C6H8I4Hg2N2 in P-1, No. 2 by HSE06+D3 -> theoretical band gap 3.5 eV
BrPdS in C2/m, No. 12 by CAM-B3LYP -> theoretical band gap 4.6 eV
HNdS in P4/nmm, No. 129 by HSE06+SOC -> theoretical band gap 0.2 eV
HfNi7 in P-6m2, No. 187 by GAM -> theoretical band gap 0.0 eV
CoZn in P4/mmm by vdW-DF-cx -> theoretical band gap 0.0 eV
Mg2Mn3S2Te3 in R3m, No. 160 by HSE -> theoretical band gap 1.4 eV
SrSb2O4 in R-3m by TASK -> theoretical band gap 3.1 eV
BaOsGeO6 in P312, +3.6% shear strain between [1-100] and [11-20] by SCAN0 (remark: doubtful) -> theoretical band gap 2.6 eV
MnCo2Ge in Fm-3m by BLYP -> theoretical band gap 0.0 eV; vs experiment: band gap = 0 eV (L21 Heusler, metallic, no gap)
Ag2S4SiZn in I-4, No. 82, -4.5% equibiaxial strain in (001), other strain components zero by HSE -> theoretical band gap 3.2 eV; vs experiment: unstrained Ag2S4SiZn (monoclinic, Pc): band gap = 3.28 eV (direct)
As2TiW in Pmc21, No. 26 by GGA-PBEsol -> theoretical band gap 0.0 eV
BiCa2O6Ru in C2/m, No. 12 by HSE12 -> theoretical band gap 1.1 eV